Computed values

Calculations on tetragonal intermetallic Zr4PdAg3 [P4/mmm, No. 123] with MACE-MPA-0 (machine-learned potential) yield an elastic constant C44 of 51.89 GPa, a Poisson's ratio (Hill average) of 0.379, a longitudinal speed of sound in a polycrystal of 4.132 km/s, a transverse speed of sound in a polycrystal of 1.825 km/s and an elastic Debye temperature of 227.2 K. With PET-OMAD-S (machine-learned potential), we obtain for rhombohedral Hg7S5Se2 [R3m, No. 160] an elastic constant C44 of 11.57 GPa, a Poisson's ratio (Hill average) of 0.386, a longitudinal speed of sound in a polycrystal of 3.057 km/s, a transverse speed of sound in a polycrystal of 1.317 km/s and an elastic Debye temperature of 149.0 K. With PET-OMAD-S (machine-learned potential), we obtain for NbCu3 [P4/mmm] an elastic constant C44 of 99.65 GPa, a Poisson's ratio (Hill average) of 0.342, a longitudinal speed of sound in a polycrystal of 4.939 km/s, a transverse speed of sound in a polycrystal of 2.422 km/s and an elastic Debye temperature of 344.7 K. With WC, we obtain for tetragonal intermetallic ReAlPb [I4mm, No. 107] an elastic constant C44 of 111.1 GPa, a Poisson's ratio (Hill average) of 0.223, a longitudinal speed of sound in a polycrystal of 4.437 km/s, a transverse speed of sound in a polycrystal of 2.649 km/s and an elastic Debye temperature of 336.2 K. Calculations on CoPtSi4 [P4/mmm] with SevenNet-0 (machine-learned potential) yield an elastic constant C44 of 1.70 GPa, a Poisson's ratio (Hill average) of 0.481, a longitudinal speed of sound in a polycrystal of 4.700 km/s, a transverse speed of sound in a polycrystal of 0.909 km/s and an elastic Debye temperature of 126.9 K. Calculations on tetragonal intermetallic Zr3MoAu2 [P4/mmm, No. 123] with PET-OMat-S (machine-learned potential) yield an elastic constant C44 of 36.05 GPa, a Poisson's ratio (Hill average) of 0.375, a longitudinal speed of sound in a polycrystal of 4.084 km/s, a transverse speed of sound in a polycrystal of 1.824 km/s and an elastic Debye temperature of 227.0 K. With MACE-MPA-0 (machine-learned potential), we obtain for tetragonal intermetallic Ta4WRu3 [P4/mmm, No. 123] an elastic constant C44 of 69.86 GPa and a Poisson's ratio (Hill average) of 0.380. Calculations on Ag2NiSi [P63/mmc] with MACE-MPA-0 (machine-learned potential) yield an elastic constant C44 of 50.92 GPa, a Poisson's ratio (Hill average) of 0.336, a longitudinal speed of sound in a polycrystal of 4.341 km/s, a transverse speed of sound in a polycrystal of 2.157 km/s and an elastic Debye temperature of 287.1 K. With MACE-MPA-0 (machine-learned potential), we obtain for tetragonal calcium tin telluride (Ca4SnTe5) [I4/mmm, No. 139] an elastic constant C44 of 16.88 GPa, a Poisson's ratio (Hill average) of 0.234, a longitudinal speed of sound in a polycrystal of 3.799 km/s, a transverse speed of sound in a polycrystal of 2.240 km/s and an elastic Debye temperature of 230.5 K. Calculations on tetragonal intermetallic LaAu2Ga2 [I4/mmm, No. 139] with PET-OMat-S (machine-learned potential) yield an elastic constant C44 of 26.46 GPa, a Poisson's ratio (Hill average) of 0.360, a longitudinal speed of sound in a polycrystal of 3.353 km/s, a transverse speed of sound in a polycrystal of 1.567 km/s and an elastic Debye temperature of 189.1 K. Calculations on rhombohedral Al5N2P3 [R3m, No. 160] with PET-OMat-S (machine-learned potential) yield an elastic constant C44 of 45.47 GPa, a Poisson's ratio (Hill average) of 0.281, a Vickers hardness (empirical estimate) of 7.797 GPa, a longitudinal speed of sound in a polycrystal of 8.082 km/s, a transverse speed of sound in a polycrystal of 4.464 km/s and an elastic Debye temperature of 582.9 K. Calculations on rhombohedral lead cadmium tin telluride (Pb2CdSnTe4) [R3m, No. 160] with PET-OMat-S (machine-learned potential) yield an elastic constant C44 of 12.74 GPa, a Poisson's ratio (Hill average) of 0.349, a longitudinal speed of sound in a polycrystal of 2.552 km/s, a transverse speed of sound in a polycrystal of 1.228 km/s and an elastic Debye temperature of 128.0 K. With MACE-MPA-0+D3(BJ) (machine-learned potential), we obtain for In2Ga5As7 [R3m] an elastic constant C44 of 23.72 GPa, a Poisson's ratio (Hill average) of 0.312, a Vickers hardness (empirical estimate) of 4.197 GPa, a longitudinal speed of sound in a polycrystal of 4.364 km/s, a transverse speed of sound in a polycrystal of 2.281 km/s and an elastic Debye temperature of 261.7 K. Calculations on In2Ga2Al3N7 [R3m] with PET-OMat-S (machine-learned potential) yield an elastic constant C44 of 77.47 GPa, a Poisson's ratio (Hill average) of 0.257, a Vickers hardness (empirical estimate) of 13.73 GPa, a longitudinal speed of sound in a polycrystal of 7.299 km/s, a transverse speed of sound in a polycrystal of 4.172 km/s and an elastic Debye temperature of 595.5 K. With PET-OMat-S (machine-learned potential), we obtain for tetragonal intermetallic Ni5Ag [P4/mmm, No. 123] an elastic constant C44 of 93.48 GPa, a Poisson's ratio (Hill average) of 0.326, a longitudinal speed of sound in a polycrystal of 5.317 km/s, a transverse speed of sound in a polycrystal of 2.702 km/s and an elastic Debye temperature of 394.7 K. With PET-MAD-S 1.6+D3(BJ) (machine-learned potential), we obtain for trigonal Rb3HCl2 [P-3m1, No. 164] an elastic constant C44 of 13.77 GPa, a Poisson's ratio (Hill average) of 0.256, a longitudinal speed of sound in a polycrystal of 3.059 km/s, a transverse speed of sound in a polycrystal of 1.752 km/s and an elastic Debye temperature of 181.8 K. Calculations on trigonal lithium yttrium arsenide (Li3YAs2) [P-3m1, No. 164] with PBEsol yield an elastic constant C44 of 50.29 GPa, a Poisson's ratio (Hill average) of 0.172, a longitudinal speed of sound in a polycrystal of 5.408 km/s, a transverse speed of sound in a polycrystal of 3.404 km/s and an elastic Debye temperature of 434.0 K. Calculations on cubic intermetallic MgHfRhGa [F-43m, No. 216] with PBEsol yield an elastic constant C44 of 70.96 GPa, a Poisson's ratio (Hill average) of 0.354, a longitudinal speed of sound in a polycrystal of 4.436 km/s, a transverse speed of sound in a polycrystal of 2.107 km/s and an elastic Debye temperature of 277.3 K. With PBEsol, we obtain for rhombohedral lanthanum iridium oxide (La6IrO12) [R-3, No. 148] an elastic constant C44 of 53.08 GPa, a largest spin moment on one atom of 1.296 μB, a Poisson's ratio (Hill average) of 0.325, a longitudinal speed of sound in a polycrystal of 5.437 km/s, a transverse speed of sound in a polycrystal of 2.770 km/s and an elastic Debye temperature of 369.6 K. Calculations on trigonal titanium tin carbide (TiSn3C4) [P3m1, No. 156] with PET-MAD-S 1.6 (machine-learned potential) yield an elastic constant C44 of 60.02 GPa, a Poisson's ratio (Hill average) of 0.281, a longitudinal speed of sound in a polycrystal of 6.327 km/s, a transverse speed of sound in a polycrystal of 3.492 km/s and an elastic Debye temperature of 466.2 K. Calculations on trigonal tin zinc sulfide (SnZnS2) [P-3m1, No. 164] with PBEsol yield an elastic constant C44 of 30.76 GPa, a Poisson's ratio (Hill average) of 0.322, a longitudinal speed of sound in a polycrystal of 4.617 km/s, a transverse speed of sound in a polycrystal of 2.365 km/s and an elastic Debye temperature of 292.0 K. With GFN1-xTB (tight binding), we obtain for tetragonal intermetallic Nb7Au [P4/mmm, No. 123] an elastic constant C44 of 63.35 GPa, a Poisson's ratio (Hill average) of 0.348, a longitudinal speed of sound in a polycrystal of 4.122 km/s, a transverse speed of sound in a polycrystal of 1.991 km/s and an elastic Debye temperature of 254.8 K. Calculations on rhombohedral gallium zinc germanide (GaZn2Ge) [R3m, No. 160] with PBEsol yield an elastic constant C44 of 7.20 GPa, a Drude plasma energy (mean over directions) of 8.900 eV, a Drude plasma energy (in the basal plane) of 7.819 eV, a Drude plasma energy (along c) of 10.74 eV, a resistivity times mean free path, ρλ (mean over directions) of 7.903 10⁻¹⁶ Ω m² and a resistivity times mean free path, ρλ (in the basal plane) of 10.05 10⁻¹⁶ Ω m². With MACE-MPA-0+D3(BJ) (machine-learned potential), we obtain for tetragonal indium aluminum antimonide (In4AlSb5) [I-4m2, No. 119] an elastic constant C44 of 27.20 GPa, a Poisson's ratio (Hill average) of 0.327, a Vickers hardness (empirical estimate) of 2.787 GPa, a longitudinal speed of sound in a polycrystal of 3.632 km/s, a transverse speed of sound in a polycrystal of 1.842 km/s and an elastic Debye temperature of 190.8 K. With PET-OMat-S (machine-learned potential), we obtain for trigonal titanium molybdenum nitride (TiMoN) [P31m, No. 157] an elastic constant C44 of 121.6 GPa, a Poisson's ratio (Hill average) of 0.285, a longitudinal speed of sound in a polycrystal of 7.553 km/s, a transverse speed of sound in a polycrystal of 4.144 km/s and an elastic Debye temperature of 597.9 K. With PET-OMat-S (machine-learned potential), we obtain for tetragonal silver copper silicide (Ag4CuSi) [P4/mmm, No. 123] an elastic constant C44 of 20.11 GPa, a Poisson's ratio (Hill average) of 0.398, a longitudinal speed of sound in a polycrystal of 3.672 km/s, a transverse speed of sound in a polycrystal of 1.514 km/s and an elastic Debye temperature of 193.0 K. With MACE-MPA-0+D3(BJ) (machine-learned potential), we obtain for tetragonal AuBGeO4 [I-4, No. 82] an elastic constant C44 of 37.02 GPa and a Poisson's ratio (Hill average) of 0.373. With PET-OMat-S (machine-learned potential), we obtain for tetragonal intermetallic CaLa2Zn [P4/mmm, No. 123] an elastic constant C44 of 20.69 GPa, a Poisson's ratio (Hill average) of 0.238, a longitudinal speed of sound in a polycrystal of 3.183 km/s, a transverse speed of sound in a polycrystal of 1.867 km/s and an elastic Debye temperature of 190.6 K. Calculations on NbPd6Ga [P4/mmm] with MACE-MPA-0 (machine-learned potential) yield an elastic constant C44 of 101.2 GPa, a Poisson's ratio (Hill average) of 0.306, a longitudinal speed of sound in a polycrystal of 5.144 km/s, a transverse speed of sound in a polycrystal of 2.719 km/s and an elastic Debye temperature of 363.3 K. With LDA, we obtain for IrRhZnAl [F-43m] an elastic constant C44 of 130.9 GPa, a Poisson's ratio (Hill average) of 0.287, a longitudinal speed of sound in a polycrystal of 5.599 km/s, a transverse speed of sound in a polycrystal of 3.059 km/s and an elastic Debye temperature of 432.2 K. With MACE-MPA-0 (machine-learned potential), we obtain for HfIrGe [P-6m2] an elastic constant C44 of 48.50 GPa, a Poisson's ratio (Hill average) of 0.346, a longitudinal speed of sound in a polycrystal of 4.181 km/s, a transverse speed of sound in a polycrystal of 2.027 km/s and an elastic Debye temperature of 265.2 K. In the lab, HfIrGe (Pnma) shows a Debye temperature of 301 K (polycrystal, calorimetric, T^3 term of low-temperature specific heat). Calculations on tetragonal intermetallic Rh2PtSn [P4/mmm, No. 123] with PET-OMat-S (machine-learned potential) yield an elastic constant C44 of 119.7 GPa, a Poisson's ratio (Hill average) of 0.289, a longitudinal speed of sound in a polycrystal of 4.801 km/s, a transverse speed of sound in a polycrystal of 2.614 km/s and an elastic Debye temperature of 345.4 K.